Simulation summary

1. NbOsSb (F-43m): revTPSS cell volume per atom 19.7 Å³/atom
2. Sr4AsP11 (P1): TM cell volume per atom 22.9 Å³/atom
3. IrNaSeS (Cm): hybrid DFT (HSE06) cell volume per atom 19.1 Å³/atom
4. Ag3AuY2 (P4mm): DFT (PBEsol) cell volume per atom 20.4 Å³/atom
5. perovskite-type TaRbO3: DFT (PBEsol) cell volume per atom 13.0 Å³/atom; vs expt.: TaRbO3 (C2/m): volume = 16.53 Å³/atom (diffraction)
6. pyrite-type SiO2: DFT-LDA cell volume per atom 7.3 Å³/atom; vs expt.: SiO2 (P3221): volume = 13.03 Å³/atom (diffraction)
7. GaIn3P2Sb2 (Cm), pressure: 1 GPa: DFT-LDA cell volume per atom 27.1 Å³/atom
8. CdZn5Te6 (P3m1): DFT (PBEsol) cell volume per atom 28.9 Å³/atom